Calculated properties

monoclinic NaLiV4O10 (#6); PBE+U; unit-cell parameter a: 5.030 Å; lattice parameter b: 3.606 Å; c lattice constant: 11.54 Å; lattice angle β of the conventional cell: 92.30 °
orthorhombic TaTiRu2Co2 (#44); DFT-PBEsol; calculated density: 11.28 g/cc; ⟨d_NN⟩: 2.524 Å; unit-cell parameter a: 4.745 Å; lattice parameter b: 4.954 Å; c lattice constant: 6.875 Å; average Ti-site bond length (16 nearest neighbors): 2.877 Å
Th2Ag (I4/mcm); DFT-PBEsol; Hill shear modulus: 29.40 GPa; Hill Young's modulus E_H: 78.83 GPa; elastic constant C11: 120.3 GPa; elastic constant C12: 70.47 GPa; elastic constant C13: 60.96 GPa; elastic constant C33: 117.1 GPa
monoclinic WMoTe4 (#8), pressurized to 4 GPa; GW (G₀W₀@PBE); calculated E_g: 0.74 eV
WMoS4 (P-6m2), +1% biaxial strain in the (0001) plane; PET-OMat-S+D3(BJ) (machine-learned potential) (remark: without LO-TO splitting); highest optical phonon frequency at Γ: 457 cm^-1
monoclinic Mg2CdZnO4 (#6), strained +2.25% in shear between [001] and [010]; PET-MAD-S 1.6 (machine-learned potential); total energy per atom referenced to zero strain: 0.683 meV per atom; shearing stress: 0.748 GPa
rhombohedral LaFeO3; PW91; highest spin magnetic moment among all atomic sites: 3.712 μB [lab value: LaFeO3 (orthorhombic perovskite, Pnma): ordered moment = 4.6 μB (for Fe)]
trigonal Mo2S3Te (#156); PBE+D3(BJ); unit-cell parameter a: 3.232 Å; c lattice constant: 24.87 Å; calculated density: 6.134 g/cc; ⟨d_NN⟩: 2.458 Å; minimum first-shell coordination distance d_min of Mo: 2.394 Å; longest center-to-vertex distance in the Mo coordination polyhedron: 2.704 Å
rhombohedral YAl3O6 (#146), -3.6% uniaxial strain parallel to [0001]; MACE-MPA-0 (machine-learned potential); mean atomic volume: 9.7 Å^3/atom
rhombohedral TiWCSi (#160); PET-OMat-S (machine-learned potential); elastic constant C11: 224.2 GPa; elastic constant C12: 123.2 GPa; elastic constant C13: 159.3 GPa; elastic constant C33: 257.1 GPa; elastic constant C44: -16.74 GPa
hexagonal FePt (#187); DFT-r2SCAN (remark: doubtful: it includes the strain energy of another functional's geometry); formation energy from the elements: -0.17 eV per atom [lab value: FePt (P4/mmm): formation enthalpy = -45.9 kJ/mol (give or take 0.02)]
hcp Pt (#194); DFT-PBE; mean density of states in a window of roughly ±0.2 eV centred on E_F: 1.937 states/eV per atom; avg. Fermi velocity v_F: 3.643 10⁵ m/s